DFT results

We ran DFT-PBEsol on Ru₂Ir₂Co (Immm, no. 71) and found that its volume per atom is 13.0 Å³/atom.
When CuMoO4 (Cmcm) is calculated with DFT-r2SCAN, the volume per atom is 12.8 Å³/atom. In the lab, CuMoO4 (P-1) shows a volume of 12.68 Å³/atom (diffraction).
We ran DFT-r2SCAN on Sr3CaAu2P2 (Cm) and found that its volume per atom is 30.6 Å³/atom.
When ZrTi₂Pt₂NiGe₃ (Cm, no. 8) is calculated with r²SCAN+rVV10, the volume per atom is 17.2 Å³/atom.